First-principles data

With DFT (PBEsol), we obtain for hexagonal Gd₂O₃ (space group P3̄m1) a V/N of 13.9 Å^3/atom. Measurements on Gd2O3 (Ia-3) find a volume of 15.80 Å³/atom (293 K, diffraction).
With rev-vdW-DF2, we obtain for Mo2WSe6 (space group C2/m) a V/N of 21.4 Å^3/atom.
With hybrid DFT (HSE06), we obtain for trigonal As₂BaO₈Ti (space group P3̄) a V/N of 14.7 Å^3/atom.
With SOGGA, we obtain for monoclinic SSe₅Si₅ (space group Cm) a V/N of 19.1 Å^3/atom.
With SevenNet-0 (machine-learned potential), we obtain for tetragonal AuK₃Na₂O₂Te (space group P4̄m2) a V/N of 27.3 Å^3/atom.
With DFT (PBEsol), we obtain for CrB-type ScSi a V/N of 17.7 Å^3/atom.
Calculations on rhombohedral Hg₂Pb₂S₃Te (space group R3m) with DFT (r2SCAN) yield a V/N of 32.5 Å^3/atom.
With DFT (PBEsol), we obtain for ThCr2Si2-type BaCu₂S₂ ([110] axis strained uniaxially by -1.5%) a V/N of 18.4 Å^3/atom. As measured, unstrained BaCu2S2 (Pnma) has a volume of 19.67 Å³/atom (diffraction).
Calculations on monoclinic Ag₂SSe₅Ta₂ (space group Cm) with DFT (r2SCAN) yield a V/N of 21.0 Å^3/atom.
With r2SCAN+D3(BJ), we obtain for monoclinic Hf₂PtS₂Se₄ (space group Cm) ([001] axis strained uniaxially by +2%) a V/N of 23.4 Å^3/atom.
Calculations on orthorhombic BaPd₂Zn₅ (space group Immm) with DFT (PBEsol) yield a V/N of 18.7 Å^3/atom.
Calculations on tetragonal Cl₅K₃Mn (space group I4/mcm) (FM ordering) with DFT (r2SCAN) yield a V/N of 28.2 Å^3/atom.
With DFT (PBEsol), we obtain for Co2AlSi2 (space group P-3m1) (-2% biaxial strain in the (0001) plane) a V/N of 11.7 Å^3/atom.
Calculations on monoclinic CaGa₄O₇ (space group C2/c) ([100] axis strained uniaxially by +1.6%) with GFN1-xTB (tight binding) yield a V/N of 13.4 Å^3/atom. Measurements on unstrained CaGa4O7 (C2/c) find a volume of 13.36 Å³/atom (diffraction).
Calculations on Ca2AlBiO6 (space group R3) with DFT (PBEsol) yield a V/N of 11.9 Å^3/atom.
With PET-OMat-S (machine-learned potential), we obtain for InAlPAs (space group Pmm2) (+1.5% uniaxial strain along [001]) a V/N of 24.9 Å^3/atom.